1. ScRhZn4 in F-43m: r²SCAN volume 14 Å³ per atom
2. fluorite-type MgF2: WC volume 10 Å³ per atom [experiment: MgF2 (P42/mnm): volume 10.88 Å³/atom (diffraction)]
3. AcCuOTe in P4/nmm, (001)-plane biaxial strain: +2%: r2SCAN+D4 volume 22 Å³ per atom
4. Hf6Al3C2N in C2/m: r2SCAN+SOC volume 16 Å³ per atom